Calculated properties

We ran SevenNet-l3i5 (machine-learned potential) on Sr4BiNbO8 [C2/m] (remark: without LO-TO splitting) and found that its maximum zone-center phonon frequency (no LO-TO splitting) is 661 1/cm.
We ran PBE on a sheet of TaSTe (+1% biaxial strain in its plane) (remark: without LO-TO splitting) and found that its maximum zone-center phonon frequency (no LO-TO splitting) is 313 1/cm.
We ran r²SCAN on hexagonal ordered TiSi0.5Ge0.5 [P-6m2] (-1.6% biaxial strain in the (0001) plane) (remark: without LO-TO splitting) and found that its maximum zone-center phonon frequency (no LO-TO splitting) is 409 1/cm.
We ran PBE on sphalerite ZnTe (-3% biaxial strain in the (110) plane) (remark: without LO-TO splitting) and found that its maximum zone-center phonon frequency (no LO-TO splitting) is 184 1/cm. In experiments on unstrained ZnTe (zinc blende, F-43m), the highest zone-centre phonon is 177 cm⁻¹ (single crystal, 300 K, off-resonance Raman).
We ran PET-OMAD-S (machine-learned potential) on CuAu-ordered Ga0.5In0.5Sb (remark: without LO-TO splitting) and found that its maximum zone-center phonon frequency (no LO-TO splitting) is 199 1/cm.
We ran PBE+D3(BJ) on hexagonal WS2 [P63/mmc] (-3% biaxial strain in the (0001) plane, other dimensions held) (remark: without LO-TO splitting) and found that its maximum zone-center phonon frequency (no LO-TO splitting) is 452 1/cm. Experimentally, WS2 (P63/mmc) has a highest zone-centre phonon of 438 cm⁻¹ (at 300 K, by infrared reflectance, on a pressed pellet).
We ran PBEsol on MgCuZnO3 [P3m1] (remark: without LO-TO splitting) and found that its maximum zone-center phonon frequency (no LO-TO splitting) is 562 1/cm.
We ran PBE on rock-salt LaS [Fm-3m] (+2% biaxial strain in the (001) plane, other dimensions held) (remark: without LO-TO splitting) and found that its maximum zone-center phonon frequency (no LO-TO splitting) is 250 1/cm.
When hexagonal KZnInH6 [P-6m2] is calculated with MACE-MPA-0 (machine-learned potential) (remark: without LO-TO splitting), the maximum zone-center phonon frequency (no LO-TO splitting) is 1805 1/cm.
We ran MACE-MPA-0 (machine-learned potential) on hexagonal ordered Ba0.5Sr0.5ZrS3 [P-6m2] (remark: without LO-TO splitting) and found that its maximum zone-center phonon frequency (no LO-TO splitting) is 357 1/cm.
When orthorhombic SnO2 [C2221] is calculated with PBE (remark: without LO-TO splitting), the maximum zone-center phonon frequency (no LO-TO splitting) is 883 1/cm. Experiment gives SnO2 (rutile, P42/mnm) a highest zone-centre phonon of 779.5 cm⁻¹ (powder, 80 K, Raman spectroscopy).
We ran PBE+D3 on zinc-blende InSb [F-43m] (+1% uniaxial strain along [111], other dimensions held) (remark: without LO-TO splitting) and found that its maximum zone-center phonon frequency (no LO-TO splitting) is 168 1/cm. As measured, unstrained InSb (zincblende, F-43m) has a highest zone-centre phonon of 179.6 cm⁻¹ (300 K, polarized micro-Raman).
We ran PET-OMat-S (machine-learned potential) on trigonal YScInN3 [P3m1] (remark: without LO-TO splitting) and found that its maximum zone-center phonon frequency (no LO-TO splitting) is 574 1/cm.
We ran PBEsol on K2GeF6 [P-3m1] (+0.75% uniaxial strain along [0001]) (remark: without LO-TO splitting) and found that its maximum zone-center phonon frequency (no LO-TO splitting) is 582 1/cm. As measured, unstrained K2GeF6 (P-3m1) has a highest zone-centre phonon of 630 cm⁻¹ (powder, Raman).
We ran PBE on orthorhombic FeTeSe [Pmn21] (+1.5% uniaxial strain along [010], other dimensions held) (remark: without LO-TO splitting) and found that its maximum zone-center phonon frequency (no LO-TO splitting) is 270 1/cm.
We ran r²SCAN on tetragonal In2AlP2Sb [I-4m2] (-0.75% biaxial strain in the (001) plane) (remark: without LO-TO splitting) and found that its maximum zone-center phonon frequency (no LO-TO splitting) is 384 1/cm.
We ran PBEsol on cubic ordered Sn0.25Si0.75C [P-43m] (-1.2% uniaxial strain along [111]) (remark: without LO-TO splitting) and found that its maximum zone-center phonon frequency (no LO-TO splitting) is 794 1/cm.
When cubic MnS [Fm-3m] is calculated with CHGNet 0.3.0 (machine-learned potential) (remark: not the ground state; without LO-TO splitting), the maximum zone-center phonon frequency (no LO-TO splitting) is 186 1/cm. Experiment gives MnS (rock salt, Fm-3m) a highest zone-centre phonon of 185 cm⁻¹ (infrared reflectance).
When CSi5 [I-4m2] is calculated with PET-MAD-S 1.6 (machine-learned potential) (remark: without LO-TO splitting), the maximum zone-center phonon frequency (no LO-TO splitting) is 622 1/cm.
When hexagonal CuAl [P-6m2] (-2.25% uniaxial strain along [0001]) is calculated with r²SCAN (remark: without LO-TO splitting), the maximum zone-center phonon frequency (no LO-TO splitting) is 339 1/cm.
When half-Heusler ZrNiSn [F-43m] (-1% biaxial strain in the (001) plane) is calculated with LDA (remark: without LO-TO splitting), the maximum zone-center phonon frequency (no LO-TO splitting) is 239 1/cm.
We ran PBE on an atomically thin sheet of ordered Zr0.5Ti0.5Se2 (remark: without LO-TO splitting) and found that its maximum zone-center phonon frequency (no LO-TO splitting) is 274 1/cm.
We ran MACE-MPA-0 (machine-learned potential) on rhombohedral Sc2Pt8GaSb [R3m] (remark: without LO-TO splitting) and found that its maximum zone-center phonon frequency (no LO-TO splitting) is 243 1/cm.
We ran PBE on orthorhombic SrTiO3 [Amm2] (-1.5% uniaxial strain along [001]) (remark: without LO-TO splitting) and found that its maximum zone-center phonon frequency (no LO-TO splitting) is 533 1/cm. As measured, unstrained SrTiO3 (cubic perovskite, Pm-3m) has a highest zone-centre phonon of 544 cm⁻¹ (single crystal, 300 K, infrared ellipsometry).
When delta-AuSn (+2% uniaxial strain along [11-20], other dimensions held) is calculated with PBEsol (remark: without LO-TO splitting), the maximum zone-center phonon frequency (no LO-TO splitting) is 160 1/cm.
We ran PET-OMat-S (machine-learned potential) on trigonal YAl3Ga2N6 [P3m1] (-3.6% biaxial strain in the (0001) plane, other dimensions held) (remark: without LO-TO splitting) and found that its maximum zone-center phonon frequency (no LO-TO splitting) is 776 1/cm.
We ran MACE-MPA-0 (machine-learned potential) on rhombohedral Sc2FeBiO6 [R3] (remark: without LO-TO splitting) and found that its maximum zone-center phonon frequency (no LO-TO splitting) is 595 1/cm.
When Fe2CoPd [P4mm] is calculated with MACE-MPA-0 (machine-learned potential) (remark: without LO-TO splitting), the maximum zone-center phonon frequency (no LO-TO splitting) is 251 1/cm.
When hexagonal Be3In [P-6m2] (on the lattice of Be3Al) is calculated with MACE-MPA-0 (machine-learned potential) (remark: doubtful: it relaxed to a cell whose proportions differ from the given one's by over 8%; without LO-TO splitting), the maximum zone-center phonon frequency (no LO-TO splitting) is 694 1/cm.
When In2GaAlO6 [P-6m2] (-3% biaxial strain in the (0001) plane) is calculated with PBE (remark: without LO-TO splitting), the maximum zone-center phonon frequency (no LO-TO splitting) is 680 1/cm.
When lonsdaleite (C) [P63/mmc] is calculated with rev-vdW-DF2 (remark: without LO-TO splitting), the maximum zone-center phonon frequency (no LO-TO splitting) is 1297 1/cm. In experiments on C (diamond, Fd-3m), the highest zone-centre phonon is 1332 cm⁻¹ (single crystal, Raman).
When PtCu5 [C2/m] is calculated with SevenNet-0 (machine-learned potential) (remark: without LO-TO splitting), the maximum zone-center phonon frequency (no LO-TO splitting) is 236 1/cm.